At the PBE+D3 level, NaSi3BO8 (P-1) shows a modulus of elasticity in shear (isotropic) of 47.6 GPa, a polycrystalline elastic modulus E of 117 GPa, a ν_iso of 0.234, a C11 of 215 GPa, a C12 of 13.0 GPa and a C13 of 48.9 GPa.
According to revPBE, chalcopyrite As2SnZn (No. 122) has a modulus of elasticity in shear (isotropic) of 29.7 GPa, a polycrystalline elastic modulus E of 74.1 GPa, a ν_iso of 0.249, a C11 of 75.4 GPa, a C12 of 35.9 GPa and a C13 of 35.8 GPa. Experimentally, it has a Young's modulus of 97.7 GPa.
At the LDA level, tetragonal BH4Na (No. 137) shows a modulus of elasticity in shear (isotropic) of 14.3 GPa, a polycrystalline elastic modulus E of 36.4 GPa and a ν_iso of 0.276.
At the HSEsol level, rock-salt CaSe shows a modulus of elasticity in shear (isotropic) of 36.6 GPa, a polycrystalline elastic modulus E of 89.5 GPa, a ν_iso of 0.222, a C11 of 121 GPa, a C12 of 19.8 GPa and a C13 of 19.8 GPa.
According to r2SCAN0, FeGeH6O6 (No. 1) has a modulus of elasticity in shear (isotropic) of 54.3 GPa, a polycrystalline elastic modulus E of 135 GPa and a ν_iso of 0.239.
At the PBE0 level, MAX-phase CGeV2 shows a modulus of elasticity in shear (isotropic) of 124 GPa, a polycrystalline elastic modulus E of 314 GPa, a ν_iso of 0.260, a C11 of 333 GPa, a C12 of 157 GPa and a C13 of 155 GPa.
According to HSEsol, O12P3RbTi2 (No. 167) has a modulus of elasticity in shear (isotropic) of 65.6 GPa, a polycrystalline elastic modulus E of 170 GPa, a ν_iso of 0.294, a C11 of 191 GPa, a C12 of 80.1 GPa and a C13 of 118 GPa.
According to HSE06, B27 BFe has a modulus of elasticity in shear (isotropic) of 134 GPa, a polycrystalline elastic modulus E of 318 GPa, a ν_iso of 0.182, a C11 of 294 GPa, a C12 of 63.0 GPa and a C13 of 89.3 GPa. Experiment gives it a Young's modulus of 343 GPa (298 K) and a Poisson's ratio of 0.15.
At the HSEsol level, B6La (No. 221) shows a modulus of elasticity in shear (isotropic) of 139 GPa, a polycrystalline elastic modulus E of 334 GPa, a ν_iso of 0.203, a C11 of 509 GPa, a C12 of 26.6 GPa and a C13 of 26.6 GPa. Experimentally, it has a Young's modulus of 488 GPa, a Poisson's ratio of 0.2, a C11 of 474 GPa (single crystal, 200 K, ultrasonic) and a C12 of 18 GPa (single crystal, 200 K, ultrasonic).
At the vdW-DF2 level, hcp Zn (No. 194) (remark: it relaxed far from the starting structure) shows a modulus of elasticity in shear (isotropic) of 13.5 GPa, a polycrystalline elastic modulus E of 34.9 GPa, a ν_iso of 0.286, a C11 of 94.9 GPa, a C12 of 32.0 GPa and a C13 of 11.2 GPa. When it is measured, the shear modulus is 41.9 GPa (hexagonal), the Young's modulus is 96.5 GPa (hcp), the Poisson's ratio is 0.25 (hcp), the C11 is 161 GPa (hcp), the C12 is 34 GPa (hexagonal, single crystal, 298 K, adiabatic) and the C13 is 50 GPa (hcp (Mg type), single crystal).
At the B3LYP level, half-Heusler CoSbZr shows a modulus of elasticity in shear (isotropic) of 79.0 GPa, a polycrystalline elastic modulus E of 199 GPa, a ν_iso of 0.257, a C11 of 268 GPa, a C12 of 70.6 GPa and a C13 of 70.6 GPa. As measured, CoSbZr (F-43m) has a Young's modulus of 207 GPa (half-Heusler, polycrystal, PEM).
At the r²SCAN level, Mg2Si (No. 225) shows a modulus of elasticity in shear (isotropic) of 51.1 GPa, a polycrystalline elastic modulus E of 119 GPa, a ν_iso of 0.160, a C11 of 128 GPa, a C12 of 23.3 GPa and a C13 of 23.3 GPa. Experiment gives Mg2Si (Fm-3m) a shear modulus of 47.6 GPa (single crystal, isotropic average of measured single-crystal elastic constants), a Young's modulus of 120 GPa (antifluorite), a Poisson's ratio of 0.18, a C11 of 121 GPa and a C12 of 22 GPa (single crystal, 298 K, adiabatic).
According to r2SCAN+rVV10, perovskite F3KZn (No. 221) has a modulus of elasticity in shear (isotropic) of 41.5 GPa, a polycrystalline elastic modulus E of 108 GPa, a ν_iso of 0.297, a C11 of 153 GPa, a C12 of 56.2 GPa and a C13 of 56.2 GPa. Experiment gives it a shear modulus of 39.2 GPa (perovskite, 295 K, Hill average of measured single-crystal constants, ultrasonic pulse), a Poisson's ratio of 0.289 (perovskite, 295 K, Hill average of measured single-crystal constants, ultrasonic pulse), a C11 of 134.5 GPa and a C12 of 52.7 GPa.
According to optB88-vdW, tetragonal Be12Ti has a modulus of elasticity in shear (isotropic) of 132 GPa, a polycrystalline elastic modulus E of 295 GPa, a ν_iso of 0.113, a C11 of 349 GPa, a C12 of 2.9 GPa and a C13 of 35.6 GPa. In the lab, it shows a shear modulus of 128 GPa (D2b), a Young's modulus of 282 GPa (D2b) and a Poisson's ratio of 0.099 (D2b).
At the r2SCAN+rVV10 level, CsCl-type MgY shows a modulus of elasticity in shear (isotropic) of 25.8 GPa, a polycrystalline elastic modulus E of 65.0 GPa, a ν_iso of 0.258, a C11 of 59.9 GPa, a C12 of 37.3 GPa and a C13 of 37.3 GPa. Experiment gives it a shear modulus of 26.8 GPa (Voigt average from measured stiffnesses), a C11 of 53.3 GPa and a C12 of 36.4 GPa.
At the r2SCANh level, Eu (No. 229) shows a modulus of elasticity in shear (isotropic) of 11.1 GPa, a polycrystalline elastic modulus E of 26.4 GPa and a ν_iso of 0.188. Experimentally, Eu (bcc, Im-3m) has a shear modulus of 7.8 GPa (300 K), a Young's modulus of 18.2 GPa (298 K) and a Poisson's ratio of 0.152.
According to r2SCAN0, scheelite-type BaMoO4 has a modulus of elasticity in shear (isotropic) of 27.2 GPa, a polycrystalline elastic modulus E of 71.8 GPa, a ν_iso of 0.318, a C11 of 102 GPa, a C12 of 58.1 GPa and a C13 of 46.1 GPa.
At the optB88-vdW level, Na (No. 229) shows a modulus of elasticity in shear (isotropic) of 2.77 GPa, a polycrystalline elastic modulus E of 7.43 GPa, a ν_iso of 0.344, a C11 of 8.8 GPa, a C12 of 7.5 GPa and a C13 of 7.5 GPa. When Na (Im-3m) is measured, the shear modulus is 2.52 GPa (bcc), the Young's modulus is 6.8 GPa (bcc, 298 K), the Poisson's ratio is 0.361 (Voigt-Reuss-Hill average of measured elastic constants), the C11 is 7.39 GPa (bcc, single crystal) and the C12 is 6.1 GPa (bcc, single crystal, 298 K).
At the rev-vdW-DF2 level, C15 Al2Ca (No. 227) shows a modulus of elasticity in shear (isotropic) of 41.9 GPa, a polycrystalline elastic modulus E of 102 GPa, a ν_iso of 0.211, a C11 of 116 GPa, a C12 of 29.8 GPa and a C13 of 29.8 GPa. In the lab, it shows a Young's modulus of 85.5 GPa (nanoindentation) and a C11 of 97 GPa.
At the HSE06+D3 level, O5PRbTi (No. 33) shows a modulus of elasticity in shear (isotropic) of 58.2 GPa, a polycrystalline elastic modulus E of 145 GPa, a ν_iso of 0.245, a C11 of 178 GPa, a C12 of 46.5 GPa and a C13 of 51.1 GPa.
At the revPBE+D3 level, chalcopyrite GeP2Zn shows a modulus of elasticity in shear (isotropic) of 51.0 GPa, a polycrystalline elastic modulus E of 128 GPa, a ν_iso of 0.252, a C11 of 131 GPa, a C12 of 62.2 GPa and a C13 of 63.7 GPa.
According to rVV10, wurtzite CuH has a modulus of elasticity in shear (isotropic) of 29.8 GPa, a polycrystalline elastic modulus E of 81.6 GPa, a ν_iso of 0.369, a C11 of 144 GPa, a C12 of 83.5 GPa and a C13 of 83.7 GPa.
At the BEEF-vdW level, BaFeSi4O10 (P4/ncc) shows a modulus of elasticity in shear (isotropic) of 27.8 GPa, a polycrystalline elastic modulus E of 74.7 GPa, a ν_iso of 0.345, a C11 of 158 GPa, a C12 of 78.8 GPa and a C13 of 50.4 GPa.
According to revPBE, pyrite-type MnS2 has a modulus of elasticity in shear (isotropic) of 32.9 GPa, a polycrystalline elastic modulus E of 80.8 GPa, a ν_iso of 0.227, a C11 of 93.0 GPa, a C12 of 27.5 GPa and a C13 of 27.5 GPa.